{"formula": "ZnLa2Ca", "sg": "P4/mmm", "xc": "r²SCAN", "lattice parameter a [Å]": 3.867, "lattice parameter c [Å]": 9.093, "density ρ [g/cm^3]": 4.681, "average nearest-neighbour interatomic distance [Å]": 3.366, "smallest first-neighbour distance of zinc [Å]": 3.199, "longest Zn bond length in the first coordination shell [Å]": 3.199}
{"formula": "ZnNiPdCa2", "sg": "Imm2", "case": "+3% (001) biaxial strain", "xc": "PET-OMat-S (machine-learned potential)", "remark": "without LO-TO splitting", "highest-frequency Γ mode without LO–TO splitting [cm⁻¹]": 193}
{"formula": "PbCs2F6", "sg": "P-3m1", "xc": "LDA", "formation energy per atom [eV atom⁻¹]": -2.6}
{"formula": "CdMn2Si", "sg": "P4/mmm", "xc": "HSE06", "magnetic moment per atom [μB per atom]": 2.1}
{"formula": "TiNb2Co", "sg": "Imm2", "case": "on the lattice of TiMo2Co", "xc": "HSE06", "average Fermi velocity [10⁵ m/s]": 3.471}
{"formula": "Sn3PtLa", "sg": "I4mm", "xc": "PBEsol", "DOS near EF (about ±0.2 eV) [states/eV per atom]": 0.304}
{"formula": "LiGeN", "sg": "P63mc", "xc": "PBEsol on HSE06 bands+SOC", "electron mobility averaged over all directions at 300 K [cm²/Vs]": 113.2, "electron mobility in the ab plane at 300 K [cm²/Vs]": 125.7, "electron mobility (∥ c, 300 K) [cm²/Vs]": 88.24, "Tr(μh)/3 at T = 300 K [cm²/Vs]": 30.84, "hole mobility perpendicular to the c axis at 300 K [cm²/Vs]": 24.16, "hole mobility parallel to c at T = 300 K [cm²/Vs]": 44.21}
{"formula": "YTeBr", "sg": "Pmmn", "case": "(001) in-plane biaxial strain of +2%, no out-of-plane cell relaxation", "xc": "rVV10", "E_strained − E_unstrained [meV atom⁻¹]": 7.353, "mean biaxial stress (tension positive) [GPa]": 1.602}
{"formula": "LiNaTeO4", "sg": "I-4", "case": "+2.4% uniaxial deformation along [110]", "xc": "PBEsol+D3(BJ)", "E_strained − E_unstrained [meV atom⁻¹]": 0.524, "applied uniaxial stress (σ > 0 for tension) [GPa]": 0.421}
{"formula": "As4SeS", "sg": "P-1", "xc": "rVV10", "theoretical band gap [eV]": 0.0}
{"formula": "Pd10VTa", "sg": "C2/m", "case": "in the unit cell of HfTaPd10", "xc": "r²SCAN", "remark": "without LO-TO splitting", "highest-frequency Γ mode without LO–TO splitting [cm⁻¹]": 219}
{"formula": "NaCN (sodium cyanide)", "sg": "Pnma", "xc": "evGW0@r2SCAN", "theoretical band gap [eV]": 10.9}
{"formula": "Al2InSbAs2", "sg": "P3m1", "xc": "AM05", "direction-averaged hole mass mh (harmonic mean) [m_0]": 0.116}
{"formula": "Hf2CrN", "sg": "Immm", "case": "on the lattice of Hf2TiN", "xc": "PBEsol", "average nearest-neighbour interatomic distance [Å]": 2.115, "average nearest-neighbor distance at the 2-coordinate Cr site [Å]": 2.038}
{"formula": "AgRhMg4", "sg": "P4/mmm", "xc": "PBEsol+DMFT", "max. long-lived d moment (PM state) [μB]": 0.027, "largest instantaneous d-shell moment m_inst [μB]": 0.931, "m*/m_band": 1.024}
{"formula": "Si4CGe3", "sg": "Amm2", "case": "at p = 12 GPa", "xc": "v2-sregTM", "DOS near EF (about ±0.2 eV) [states/eV per atom]": 0.071}
{"formula": "pyrite-type platinum diarsenide", "xc": "r²SCAN", "formation energy per atom [eV atom⁻¹]": -0.6, "observed": "formation enthalpy -176 kJ/mol, or -0.607 eV per atom (give or take 0.051, at 298 K, from decomposition pressures by torsion effusion)"}
{"formula": "AlTi2O", "sg": "P63/mmc", "xc": "mBEEF", "DOS near EF (about ±0.2 eV) [states/eV per atom]": 0.631}
{"formula": "Cs2SrH4", "sg": "I4/mmm", "case": "on the lattice of Cs2CaH4", "xc": "PBEsol", "remark": "without LO-TO splitting", "highest-frequency Γ mode without LO–TO splitting [cm⁻¹]": 1339}
{"formula": "Ti2Se3", "sg": "R-3c", "case": "+1% biaxial strain in the (0001) plane, other dimensions held", "xc": "MACE-MPA-0 (machine-learned potential)", "E_strained − E_unstrained [meV atom⁻¹]": 1.941, "mean biaxial stress (tension positive) [GPa]": 1.449}
{"formula": "MgZn2In2O6", "sg": "R3m", "case": "-2% biaxial strain in the (11-20) plane", "xc": "PBEsol", "softest optical mode frequency at q = 0 (negative if unstable) [cm⁻¹]": 53.25}
{"formula": "ZnSiO3 (zinc metasilicate)", "sg": "P-1", "xc": "HSE06", "remark": "without LO-TO splitting", "highest-frequency Γ mode without LO–TO splitting [cm⁻¹]": 977}
{"formula": "CaBaLi2As2", "sg": "P-3m1", "xc": "PBE0", "remark": "without LO-TO splitting", "highest-frequency Γ mode without LO–TO splitting [cm⁻¹]": 391}
{"formula": "Ti3Zn", "sg": "P63/mmc", "xc": "TM", "DOS near EF (about ±0.2 eV) [states/eV per atom]": 1.426}